Formula & Symmetry & System & Functional & Remark & Result & lab value \\
\hline
Ni (nickel) & - & double counting: fixed, kelvin: 600, wavelength: 555 & r2SCAN+DMFT at 600 K with a fixed double counting & - & paramagnet's gap in DMFT's optics 0.0 eV; reflectance at 555 nm by DMFT 61 %; absorption coefficient at 555 nm by DMFT 76.3 per μm; weight of the conductivity under 0.5 eV by DMFT, as a share of the bands' 70 %; solar absorptance of a metal's flat surface by DMFT 31 %; daylight transmittance of a metal's 10 nm film by DMFT 29 % & Ni (Fm-3m): band gap = 0 eV (a metal, no gap) \\
orthorhombic EuRu$_2$CP & Cmcm & - & r2SCAN & - & net magnetic moment 0.00 μB per atom & - \\
SmCuIn2 & I4/mmm & - & r2SCAN & - & volume 22.0 Å³ per atom & - \\
Ca2Ga2SeS4 & P-3m1 & - & r2SCAN+rVV10 & - & lattice thermal conductivity in r2SCAN with dispersion forces at 300 K in the best direction 10.6 W/(m K) & - \\
Y4Zr3O12 & P-1 & - & r2SCAN & - & lattice thermal conductivity in r2SCAN at 300 K in the best direction 7.34 W/(m K) & - \\
orthorhombic Gd$_2$HfO$_5$ & Cmcm & - & r2SCAN & - & free path beyond which half of the heat is carried at 300 K by the Boltzmann equation in r2SCAN 50.9 nm; share of the heat-carrying phonons' scattering that is by four-phonon collisions at 300 K by the Boltzmann equation in r2SCAN 5.6 % & - \\
tetragonal NaPtGe$_3$ & I4mm & - & the bands' velocities (r2SCAN, with PBEsol's spin-orbit correction) & - & plasma energy in r2SCAN, with any correction for spin-orbit coupling 4.68 eV & - \\
orthorhombic MgPd$_2$Sn$_2$ & Pmmn & - & r2SCAN & - & net magnetic moment 0.00 μB per atom & - \\
monoclinic CuHgInTe$_3$ & Cm & - & HSE06+D3 & - & calculated band gap 0.69 eV & - \\
orthorhombic KAg$_3$Al$_2$ & Cmcm & - & r2SCAN & - & phonon-limited resistivity at 300 K along the best direction 14.87 μΩ cm & - \\
tetragonal FeCo$_4$Ni$_4$ & I4/mmm & (301) surface & r2SCAN & - & work function 4.94 eV & - \\
orthorhombic Sc$_2$Se$_3$ (scandium(III) selenide) & Fddd & - & r2SCAN+rVV10 & - & lattice thermal conductivity along a at 300 K by the Boltzmann equation in r2SCAN 4.64 W/(m K); lattice thermal conductivity along b at 300 K by the Boltzmann equation in r2SCAN 4.79 W/(m K); lattice thermal conductivity along c at 300 K by the Boltzmann equation in r2SCAN 4.37 W/(m K); free path beyond which half of the heat is carried at 300 K by the Boltzmann equation in r2SCAN 69.4 nm; mean lattice thermal conductivity with one isotope of each element at 300 K by the Boltzmann equation in r2SCAN 4.67 W/(m K); share of the heat-carrying phonons' scattering that is by four-phonon collisions at 300 K by the Boltzmann equation in r2SCAN 3.7 % & - \\
orthorhombic Hf$_3$ZnN & Cmcm & - & r2SCAN & - & volume 16.3 Å³ per atom & - \\
hexagonal TiMn$_2$ & P6$_3$/mmc & - & r2SCAN+DMFT at 600 K with a fixed double counting, paramagnetic, with an assumed rate for phonons & with mostly assumed scattering & resistivity at 600 K by DMFT 83 μΩ cm; paramagnet's Seebeck coefficient at 600 K by DMFT 0.0 μV/K & - \\
AuPb2Sn & I-42m & (210) surface & r2SCAN+rVV10 & - & surface energy 0.62 J/m² & - \\
orthorhombic Mg$_3$Se$_2$S & Cmc2$_1$ & (100) surface & r2SCAN & - & surface energy 0.53 J/m² & - \\
Mn5Si3-type pentatitanium trisilicide & - & - & phonons alone in r2SCAN, at 300 K & - & mean free path of electrons at 300 K in r2SCAN, with any correction for spin-orbit coupling 4.8 nm; phonon-limited resistivity at 300 K in r2SCAN, with any correction for spin-orbit coupling 46.14 μΩ cm & - \\
InGaTe3 & Cc & - & HSE06 & - & calculated least direct gap 1.44 eV; density 5.43 g/cm³; energy above competing phases 3 meV/atom & - \\
Be2Rh3Tb & P6/mmm, hexagonal & - & r2SCAN & - & volume 14.0 Å³ per atom & - \\
orthorhombic CaYO(BO$_3$) & Pnma & - & r2SCAN & - & largest acousto-optic figure of merit for longitudinal sound 0.87 10⁻¹⁵ s³/kg; largest Brillouin figure n⁷p²/ρv 75.1 10⁻⁹ m² s/kg; change of the mean refractive index with pressure 2.82 10⁻³ per GPa; largest stress-optic coefficient 5.87 per TPa & - \\
tetragonal ordered Mg$_{0.25}$Cd$_{0.75}$Se & I$\bar{4}$2m & carriers: holes & full matrix elements in PBEsol, on HSE06's bands & - & hole mobility from full matrix elements 37 cm²/(V s) & - \\
tetragonal SrV$_4$O$_9$ & P4/n & - & r2SCAN & - & shear modulus 39 GPa; Young's modulus 95 GPa & - \\
hexagonal ZrTe (zirconium monotelluride) & P$\bar{6}$m2 & - & r2SCAN & - & transmittance of daylight through a film 10 nm thick 31 %; plasmonic quality −ε1/ε2 at 532 nm 0.00; reflectance at 532 nm 43 %; contrast of the reflectance between polarisations at 532 nm 8 points & - \\
orthorhombic Ca$_3$Sn$_5$ & Cmcm & - & r2SCAN & - & density 5.23 g/cm³; energy above competing phases 47 meV/atom; cohesive energy 3.37 eV/atom; states at Fermi level 0.36 per eV per atom & - \\